Calculated properties

- LaLuO3 [R-3c]: GGA-PBEsol (remark: doubtful) hole eff. mass (directional harmonic avg.) 0.843 m₀
- M'-YTaO4 [P2/c], +1.6% uniaxial strain along [100]: MACE-MPA-0+D3(BJ) (machine-learned potential) volume per atom 13 Å^3/atom; vs lab value: unstrained YTaO4 (P2/c): volume = 12.22 Å³/atom (diffraction)
- ordered W0.5Mo0.5Se2 [P-6m2], -1.5% biaxial strain in the (0001) plane: PBE+D3(BJ) softest optical mode frequency at q = 0 (negative if unstable) 29.57 cm^-1
- cubic HfO2 [Fm-3m]: GW (G0W0 from PBE) computed band gap 5.5 eV; vs lab value: HfO2 (monoclinic, P21/c): band gap = 5.8 eV